DFT results

| Compound | Symmetry | System | Method | Result | measured |
|---|---|---|---|---|---|
| Ni2Au3Al3 | P4mm | - | DFT-PBEsol | density of states within about 0.2 eV of the Fermi level 0.376 states/eV per atom | - |
| Nb1 S2 | - | 2D sheet | GFN1-xTB (tight binding) | density of states within about 0.2 eV of the Fermi level 1.474 states/eV per atom; mean in-plane Young's modulus of the sheet 47.86 N/m | - |
| Ni | Fm-3m, #225 | - | WC | density of states within about 0.2 eV of the Fermi level 1.617 states/eV per atom; mean Fermi velocity 2.961 10⁵ m/s; spin polarisation near the Fermi level -79.43 %; largest spin moment on one atom 0.699 μB | ordered moment 0.62 μB (for Ni, neutron scattering) |
| Sb1 Si2 Ti2 Y1 | P4mm, #99 | external pressure of 2 GPa | DFT-PBE | density of states within about 0.2 eV of the Fermi level 0.888 states/eV per atom | - |